Task: estimate the PBEsol result for orthorhombic RuRhPtNi (space group Pmmm).
Answer: magnetic moment 0.2 Bohr magnetons per atom

Q: What does MACE-MPA-0 (machine-learned potential) give for rhombohedral ZnSnO3 (space group R32)?
A: The C44 is 46.28 GPa, the Voigt-Reuss-Hill Poisson ratio ν_VRH is 0.357, the polycrystalline P-wave velocity is 5.858 km/s, the v_t (polycrystal) is 2.765 km/s and the Debye temperature Θ_D from the average sound velocity is 406.4 K.

Task: estimate the LAK result for Pb2TiAsO6 (space group Fm-3m) (at 4 GPa).
Answer: mean density of states in a window of roughly ±0.2 eV centred on E_F 0.143 states/eV per atom

Task: estimate the PBE result for monoclinic Rb4Sb3Br3 (space group Cm).
Answer: mean density of states in a window of roughly ±0.2 eV centred on E_F 0.511 states/eV per atom

Q: What does HSE06 give for a 2D form of HfTe5 (remark: doubtful: the step to a band edge, which was taken from another method's bands, may not hold here)?
A: The theoretical bandgap energy is 0.0 eV.

Q: What does PET-MAD-S 1.6 (machine-learned potential) give for MnP-type WP (space group Pnma)?
A: The cell volume per atom is 15 Å³/atom.
In experiments on WP (Pnma), the volume is 14.39 Å³/atom (diffraction).

Task: estimate the r2SCAN+D3(BJ) result for trigonal Tl2Ga2Se3Te (space group P3m1).
Answer: theoretical bandgap energy 0.0 eV

Task: estimate the r²SCAN result for tetragonal Pb3SnTi2O9 (space group P4mm) (remark: doubtful: it relaxed to a cell whose proportions differ from the given one's by over 8%).
Answer: cell volume per atom 14 Å³/atom